DFT results

compound & symmetry & system & theory & remark & result & experiment \\
\hline
Zn$_{4}$O$_{3}$S & I$\bar{4}$2m, No. 121 & under 12 GPa pressure & HSE06 hybrid DFT & - & theoretical lowest direct band-gap energy E$_{dir}$ 2.538 eV & - \\
Na$_{2}$YLiI$_{5}$Br & P1, No. 1 & - & HSE06 hybrid DFT & - & theoretical lowest direct band-gap energy E$_{dir}$ 4.559 eV & - \\
barium oxide (BaO$_{3}$) & Aea2, No. 41 & under 5 GPa pressure & PBE0+SOC & - & theoretical lowest direct band-gap energy E$_{dir}$ 5.666 eV & - \\
cadmium mercury zinc selenide (Cd$_{2}$HgZnSe$_{4}$) & P$\bar{4}$m2, No. 115 & - & GAM & - & theoretical lowest direct band-gap energy E$_{dir}$ 0.149 eV & - \\
cesium zinc thallium fluoride (CsZnTlF$_{4}$) & I4mm, No. 107 & - & r2SCAN meta-GGA & - & theoretical lowest direct band-gap energy E$_{dir}$ 4.922 eV & - \\
Ca6TiO8 & Fm-3m & - & HSE06 hybrid DFT & - & theoretical lowest direct band-gap energy E$_{dir}$ 5.197 eV & - \\
Pb$_{2}$SeTe & Pmm2, No. 25 & uniaxially strained by +0.8% along [010] & HSE06 hybrid DFT & - & theoretical lowest direct band-gap energy E$_{dir}$ 0.872 eV; E$_{strained}$ − E$_{unstrained}$ 0.675 meV atom⁻¹; σ (uniaxial, tension positive) 0.820 GPa & unstrained PbSe0.5Te0.5 (alloy, Fm-3m): band gap 0.3 eV (300 K, optical gap) \\
Ba$_{4}$SrAu$_{2}$S$_{7}$O & Cm, No. 8 & (100) plane strained biaxially by +3% & RS-DDH & - & theoretical lowest direct band-gap energy E$_{dir}$ 1.443 eV & - \\
Ga$_{4}$PAs$_{2}$Sb & I$\bar{4}$2m, No. 121 & - & HSE06 hybrid DFT & - & theoretical lowest direct band-gap energy E$_{dir}$ 1.290 eV & - \\
Ba$_{3}$SiO & Imma, No. 74 & - & r2SCANh & - & theoretical lowest direct band-gap energy E$_{dir}$ 0.546 eV & - \\
sodium lithium zirconium selenide (NaLiZrSe$_{3}$) & C2/m, No. 12 & (001) plane strained biaxially by -1.6% & DD-RSH-CAM & - & theoretical lowest direct band-gap energy E$_{dir}$ 2.368 eV & - \\
magnesium peroxide & Pa$\bar{3}$, No. 205 & (001) plane strained biaxially by -2% & evGW0@PBEsol & - & theoretical lowest direct band-gap energy E$_{dir}$ 8.141 eV & MgO2 (Pa-3): optical gap 4.41 eV (nanostructure, UV-Vis absorption) \\
SrCd$_{4}$Se$_{2}$S$_{3}$ & Immm, No. 71 & - & GW (G0W0 from HSE06) & - & theoretical lowest direct band-gap energy E$_{dir}$ 1.667 eV & - \\
NiO$_{2}$F$_{2}$ & P$\bar{1}$, No. 2 & uniaxially strained by -1.2% along [010] & HSE06 hybrid DFT & - & theoretical lowest direct band-gap energy E$_{dir}$ 2.229 eV & - \\
lead silver sulfide (PbAg$_{2}$S$_{2}$) & P$\bar{3}$m1, No. 164 & - & LDA (VWN) & doubtful: the gap is so narrow that the bands may be crossed or inverted & theoretical lowest direct band-gap energy E$_{dir}$ 0.197 eV & - \\
cadmium mercury zinc sulfide (Cd$_{4}$HgZnS$_{6}$) & P3m1, No. 156 & - & RS-DDH & - & theoretical lowest direct band-gap energy E$_{dir}$ 1.842 eV & - \\
AgGaSTe & I2$_{1}$2$_{1}$2$_{1}$, No. 24 & in the unit cell of AgInSTe & HSE06 hybrid DFT & - & theoretical lowest direct band-gap energy E$_{dir}$ 1.156 eV & - \\
Mg4HgS2Se3 & R3m & +1.2% shear strain between [11-20] and [0001] & M06-SX & - & theoretical lowest direct band-gap energy E$_{dir}$ 1.897 eV & - \\
rubidium azide & R$\bar{3}$m, No. 166 & - & evGW0@r2SCAN & - & theoretical lowest direct band-gap energy E$_{dir}$ 7.416 eV & - \\
Sn$_{2}$Ge$_{2}$STe$_{3}$ & R3m, No. 160 & (0001) plane strained biaxially by -1.5% & TASK & - & theoretical lowest direct band-gap energy E$_{dir}$ 1.047 eV & - \\
copper niobium oxide (CuNbO$_{3}$) & C2/m, No. 12 & (100) plane strained biaxially by -3% & DD-RSH-CAM & - & theoretical lowest direct band-gap energy E$_{dir}$ 3.092 eV & unstrained CuNbO3 (C2/m): smallest direct gap 2.09 eV (powder, diffuse reflectance) \\
zirconium tin sulfide (ZrSn$_{3}$S$_{8}$) & R$\bar{3}$m, No. 166 & in the unit cell of ZrSn$_{3}$Se$_{8}$ & sX-LDA & - & theoretical lowest direct band-gap energy E$_{dir}$ 1.027 eV & - \\
elpasolite K$_{2}$LiAlH$_{6}$ & - & (001) plane strained biaxially by -0.8% & TASK & - & theoretical lowest direct band-gap energy E$_{dir}$ 5.406 eV & - \\
calcium bismuth tin oxide (CaBi$_{2}$SnO$_{6}$) & R3, No. 146 & uniaxially strained by -0.5% along [11$\bar{2}$0] & HSE06 hybrid DFT & - & theoretical lowest direct band-gap energy E$_{dir}$ 4.388 eV & - \\
cesium beryllium arsenide (Cs$_{4}$BeAs$_{2}$) & R$\bar{3}$m, No. 166 & in the unit cell of Cs$_{4}$BeP$_{2}$ & HSE06 hybrid DFT & - & theoretical lowest direct band-gap energy E$_{dir}$ 2.006 eV & - \\
magnesium zinc oxide (Mg$_{4}$ZnO$_{5}$) & I4/m, No. 87 & - & DFT-LDA & - & theoretical lowest direct band-gap energy E$_{dir}$ 3.919 eV & - \\
bismuth oxyselenide & I4/mmm, No. 139 & uniaxially strained by +0.5% along [100] & DFT-LDA & - & theoretical lowest direct band-gap energy E$_{dir}$ 1.253 eV & - \\
LiHfIrGe & F-43m & on the lattice of LiHfIrSi & HSE06 hybrid DFT & - & theoretical lowest direct band-gap energy E$_{dir}$ 2.727 eV & - \\
Cs$_{2}$MgPbSe$_{4}$ & I$\bar{4}$2m, #121 & on the lattice of Cs2MgPbTe4 & PBEsol+D3 & - & theoretical lowest direct band-gap energy E$_{dir}$ 0.967 eV & - \\
yttrium gallium aluminum nitride (YGa$_{2}$AlN$_{4}$) & Pm, No. 6 & - & HSE06 hybrid DFT & - & theoretical lowest direct band-gap energy E$_{dir}$ 3.056 eV & - \\
KNaCaSn intermetallic & F$\bar{4}$3m, No. 216 & - & HSE06 hybrid DFT & - & theoretical lowest direct band-gap energy E$_{dir}$ 1.500 eV & - \\
Ga2PBi & P-4m2 & - & LC-ωPBE & - & theoretical lowest direct band-gap energy E$_{dir}$ 4.114 eV & - \\